First-principles data

Calculations on Ag$_{2}$Al$_{2}$Te$_{3}$Se (C2, monoclinic) (start: HSE06) with G0W0@HSE06 with spin-orbit coupling yield a calculated band gap of 2.36 eV.

Calculations on cinnabar (mercury sulfide) (P3$_{2}$21, trigonal) with DD-r2SCANH with spin-orbit coupling yield a calculated band gap of 2.37 eV. As measured, it has a band gap of 2.0 eV (α (cinnabar, hexagonal)).

With r²SCAN, we obtain for delafossite LuAgO2 (R-3m) a shear modulus of 34 GPa and a Young's modulus of 92 GPa.

Calculations on a Zr$_{3}$MoN$_{6}$(110) slab (Cmc2$_{1}$, orthorhombic) with r²SCAN yield an ionization potential of 5.42 eV.

With r2SCAN+U, we obtain for Magnéli phase V5O9 (P-1) a formation energy of -2.50 eV per atom. In the lab, it shows a formation enthalpy of -3393 kJ/mol (powder, 298.15 K, combustion calorimetry).

With r²SCAN, we obtain for BaZnMoF$_{7}$ (P2$_{1}$/c, monoclinic) a reflectance at 58.4 nm by TDDFT of 10.68 %, a reflectance at 30.4 nm by TDDFT of 0.78 %, a depth of absorption at 58.4 nm by TDDFT of 6.4 nm and a depth of absorption at 30.4 nm by TDDFT of 15.7 nm.

Calculations on alpha-SnS (Pnma) with r2SCAN+rVV10 yield a shear modulus of 22 GPa and a Young's modulus of 54 GPa. Experimentally, it has a shear modulus of 23.1 GPa (at room temperature, from the speeds of sound, on a sintered polycrystal) and a Young's modulus of 39.6 GPa (ultrasonic pulse echo).

With r²SCAN, we obtain for Cd$_{3}$NpO$_{6}$ (R$\bar{3}$, rhombohedral) a shear modulus of 32 GPa and a Young's modulus of 87 GPa.

Calculations on YMgPd (P$\bar{6}$2m, hexagonal) with r²SCAN yield a phonon-limited resistivity at 300 K along the best direction in r2SCAN, with any correction for spin-orbit coupling of 35.86 μΩ cm.

With strained cells' levels (r2SCAN, without spin-orbit coupling), we obtain for CaB2C6 (Fmm2) an electrons' deformation potential of 3.7 eV.

With r2SCAN+rVV10, we obtain for Cs3Ag3As2 (R-3m) a volume of 32.1 Å³ per atom.

With r²SCAN, we obtain for LiCaNi2Ge2 (lithium calcium nickel germanide) (Pmn21) a phonon-limited resistivity at 300 K along the best direction of 18.02 μΩ cm, a ratio of the highest to the lowest resistivity by direction of 2.55, a phonon-limited resistivity at 77 K by Ziman's formula in r2SCAN of 3.60 μΩ cm, a rise of the phonon-limited resistivity with temperature at 300 K in r2SCAN of 0.370 % per K, a Drude lifetime of the electrons at 300 K in r2SCAN of 19.2 fs and a plasma energy in r2SCAN of 3.19 eV.